First-principles data

anti-La2O3-type Mg3Sb2, at 2 GPa | GW (G0W0 from PBE) | theoretical smallest direct gap: 1.732 eV
Al3NP2 (P3m1, trigonal), -0.8% biaxial strain in the (11-20) plane | HSE06 | theoretical smallest direct gap: 0.940 eV
InAl3P4 (P-43m, cubic), on the lattice of InAl3As4 | HSE06@PBE | theoretical smallest direct gap: 2.405 eV
α-quartz BeF2 | GW (G0W0 from PBEsol) | theoretical smallest direct gap: 13.32 eV
YGaN2 (P3m1, trigonal) | rSCAN | theoretical smallest direct gap: 1.560 eV
B2AsSb (R3m, rhombohedral), -1.5% uniaxial strain along [0001] | PBE0@PBE | theoretical smallest direct gap: 2.721 eV
NaCl-type CaS | PBEsol | theoretical smallest direct gap: 3.003 eV [lab value: smallest direct gap = 5.3 eV]
Al2PSb (P-4m2), -0.75% uniaxial strain along [001] | GW (G0W0 from PBEsol) | theoretical smallest direct gap: 1.167 eV
GaAl2As2Sb (I-4m2) | LDA | theoretical smallest direct gap: 0.974 eV
InP | GW (G0W0 from PBEsol) | theoretical smallest direct gap: 1.142 eV [lab value: band gap = 1.35 eV (cubic (-43m))]
MgCd2Te3 (P3m1, trigonal) | PBE | theoretical smallest direct gap: 1.147 eV
PtS (P42/mmc), at 10 GPa | HSE06@PBE | theoretical smallest direct gap: 1.750 eV [lab value: PtS (tetragonal, B17, P42/mmc): band gap = 0.64 eV (polycrystal, thermal gap, p-type)]
MgBe2N2 (P-3m1, trigonal) | HSE06@PBE | theoretical smallest direct gap: 6.516 eV
Ba2NBr (R-3m) | HSE06@PBE | theoretical smallest direct gap: 2.072 eV
GaBP2 (P3m1, trigonal), +2% biaxial strain in the (0001) plane | PBEsol | theoretical smallest direct gap: 0.809 eV
ZrSiC2 (R3m) | PBEsol | theoretical smallest direct gap: 0.970 eV
hexagonal diamond Si | HSE06@PBE | theoretical smallest direct gap: 1.693 eV [lab value: Si (phase not stated): smallest direct gap = 3.4 eV (4.2 K, at the Γ point)]
B1 CaSe, at 1 GPa | GW (G0W0 from PBE) | theoretical smallest direct gap: 4.608 eV [lab value: CaSe (Fm-3m) at ambient pressure: smallest direct gap = 4.9 eV]
CaBe2P2 (P-3m1, trigonal) | HSEsol | theoretical smallest direct gap: 2.127 eV
LiZnPS4 (I-4, tetragonal) | PBE0 | theoretical smallest direct gap: 5.021 eV
SiC (P3m1, trigonal), +1% uniaxial strain along [1-100] | PBEsol | theoretical smallest direct gap: 2.086 eV [lab value: unstrained SiC (cubic, F-43m): smallest direct gap = 6.0 eV (300 K)]
HAlO2 (Pmn21, orthorhombic), +3% biaxial strain in the (001) plane | HSE06 | theoretical smallest direct gap: 7.280 eV
galena (PbS), +3.6% biaxial strain in the (001) plane, other dimensions held | GW (G0W0 from PBE) | theoretical smallest direct gap: 0.955 eV [lab value: unstrained PbS (rocksalt, Fm-3m): smallest direct gap = 0.41 eV (300 K, direct)]
CuPt-ordered InGaP2 (R3m, rhombohedral) | HSE06@PBE | theoretical smallest direct gap: 1.444 eV [lab value: band gap = 1.8 eV (spontaneously ordered sample, approximate value)]
CaAl2Si2-type BaMg2As2 (P-3m1, trigonal) | HSE06@PBE | theoretical smallest direct gap: 2.228 eV
KCaF3 (Pm-3m) | r2SCAN | theoretical smallest direct gap: 7.236 eV [lab value: KCaF3 (Pnma): band gap = 10.86 eV]
RbO3Cl (R3m) | r2SCAN | theoretical smallest direct gap: 5.734 eV
rock-salt SrO (Fm-3m, cubic), -1% biaxial strain in the (001) plane | HSE06@PBE | theoretical smallest direct gap: 5.024 eV [lab value: unstrained SrO (NaCl type, Fm-3m): smallest direct gap = 5.79 eV (single crystal, 2 K, direct gap at X point)]
Sr2ZnN2 (I4/mmm, tetragonal), at 10 GPa | LDA | theoretical smallest direct gap: 0.842 eV
C (Fd-3m, cubic), +1.6% uniaxial strain along [001], other dimensions held | PBE0 | theoretical smallest direct gap: 7.555 eV [lab value: unstrained C (diamond, Fd-3m): smallest direct gap = 7.3 eV]
NaYSe2 (R-3m, rhombohedral), -2.4% biaxial strain in the (0001) plane, other dimensions held | HSE06@PBE | theoretical smallest direct gap: 3.588 eV
rock-salt SrS (Fm-3m), +1.2% biaxial strain in the (001) plane | PBE0@PBE | theoretical smallest direct gap: 4.725 eV [lab value: unstrained SrS (NaCl structure, Fm-3m): smallest direct gap = 4.83 eV (2 K, at X)]